Compound; Symmetry; Case; Functional; Remark; Result; lab value
PtNi2Te3Se2S; P1, No. 1; -; rev-vdW-DF2; -; average volume per atom 20.5 A^3/atom; -
HfRh6Sb; P4/mmm, No. 123; Cu substituting for Rh (CuRh) (site 2 of 2), 1 out of 24; DFT (PBEsol); -; substitution energy E_sub 0.54 eV; -
bcc vanadium (10-11) surface; -; 10.2 Å slab; HSE06 hybrid DFT; -; calculated band gap 0.00 eV; bulk V (Im-3m): band gap = 0 eV (a metal, no gap)
RbScGaF7; Amm2; -; DD-r2SCANH; -; calculated band gap 10.36 eV; -
CdCa4O5; C2/m; -; SevenNet-l3i5 (machine-learned potential); -; "VRH shear modulus G 60.64 GPa; aggregate Young's modulus Y (VRH) 152.6 GPa; frequency of the highest optical mode at Γ in the computed cell 438.5 cm^-1; ν (Hill average) 0.258; longitudinal sound speed in the polycrystalline material 6.679 km s⁻¹; shear sound speed (polycrystalline) 3.814 km s⁻¹"; -
Mg4Cu2Zn (0001) surface; R-3m, No. 166; 14.1 Å slab; N12; -; density of electronic states g(E) within roughly 0.2 eV on either side of the Fermi level 0.355 states/eV per atom; -
UPtAl; P-62m; -; HSE06 hybrid DFT; -; "density of electronic states g(E) within roughly 0.4 eV on either side of the Fermi level 0.420 states/eV per atom; spin polarisation near the Fermi level 5.77 %; largest on-site spin moment 2.075 μ_B"; ordered moment = 1.18 μB (for U, 2 K, polarised neutron diffraction in 9.6 T)
Ir2Ni12CuAg; Cmmm; -; BEEF-vdW; doubtful: it includes the strain energy of another functional's geometry; ΔH_f 0.10 eV/atom; -
TiNb3; P4/mmm, No. 123; Sc substituting for Nb (ScNb) (next to 4 Nb and 4 Ti), with 16.7% scandium; DFT-LDA; -; density of electronic states g(E) within roughly 0.4 eV on either side of the Fermi level 1.555 states/eV per atom; -
MnGaGe (001) surface; I4/mmm, No. 139; 5.7 Å slab; r2SCAN meta-GGA; -; magnetization M 1.15 μB/atom; -
LiAgMn2Zr2S8; Imm2, No. 44; -; r2SCAN meta-GGA; not the ground state; average volume per atom 20.5 A^3/atom; -
Mo12PtGe3; Pmmm, No. 47; neutral Ge vacancy (VGe) (site 2 of 2), 32-site supercell; DFT (PBEsol); -; density of electronic states g(E) within roughly 0.4 eV on either side of the Fermi level 0.579 states/eV per atom; -
Na4LiI5; Immm; neutral I vacancy (site 3 of 3), 50-atom cell; HSE06 hybrid DFT; -; "calculated largest eigenvalue gap in the neighborhood of the Fermi level 3.193 eV; calculated highest occupied to lowest unoccupied eigenvalue gap 0.832 eV; net magnetic moment of the simulation cell (spin only) 1 μ_B; largest on-site spin moment 0.010 μ_B"; -
Nb8Co12GaSiGe2; P3m1; -; PET-OMat-S (machine-learned potential); -; ΔH_f -0.34 eV/atom; -
palladium metaarsenate (11-20) surface; P-31m, No. 162; 9.8 Å slab; r2SCAN meta-GGA; -; surface energy γ 0.90 J m⁻²; -
B2 neptunium monotelluride; -; Se substituting for Te (SeTe), 1 out of 16; DFT (PBEsol); -; "density of electronic states g(E) within roughly 0.4 eV on either side of the Fermi level 2.896 states/eV per atom; spin polarisation near the Fermi level 88.84 %; net magnetic moment of the simulation cell (spin only) 76.37 μ_B; largest on-site spin moment 4.079 μ_B"; -
PdAu4Ag4; I4/mmm, No. 139; -; r2SCAN+D3(BJ); -; ΔH_f -0.10 eV/atom; -
ScAl2Si; P4/mmm; Ge substituting for Al, 1 in 16; r2SCAN meta-GGA; -; substitution energy E_sub 0.19 eV; -
Sr3Ga8; C2/m, No. 12; Sn substituting for Ga (SnGa) (site 2 of 4), 1 out of 24; HSE06 hybrid DFT; -; density of electronic states g(E) within roughly 0.4 eV on either side of the Fermi level 0.283 states/eV per atom; -
Ti8Ta; I4/mmm, No. 139; -; DFT (PBEsol); -; "single-crystal elastic constant C33 136.5 GPa; single-crystal elastic constant C44 63.80 GPa; ν (Hill average) 0.387; longitudinal sound speed in the polycrystalline material 5.149 km s⁻¹; shear sound speed (polycrystalline) 2.214 km s⁻¹; Debye temperature from elastic constants 290.8 K"; -
Ca2Pt3Sn; R-3m, No. 166; Au substituting for Pt (AuPt), 1 out of 12; HSE06 hybrid DFT; -; substitution energy E_sub 0.87 eV; -
Ba3ScNb2O9; P-3m1, No. 164; neutral Ba vacancy (VBa) (site 1 of 2), 30-atom cell, μ_i = μ_i(pure element); MACE-MPA-0 (machine-learned potential); -; formation energy 3.81 eV; -
Pt2AgSn4; R-3m; neutral Pt-on-Sn antisite (6-fold site), 28-atom cell; r2SCAN meta-GGA; -; density of electronic states g(E) within roughly 0.4 eV on either side of the Fermi level 0.352 states/eV per atom; -
AlSeI; C2/m; Te substituting for I, 1 in 12; r2SCAN+D3(BJ)-ATM; -; "calculated largest eigenvalue gap in the neighborhood of the Fermi level 0.975 eV; calculated highest occupied to lowest unoccupied eigenvalue gap 0.873 eV"; -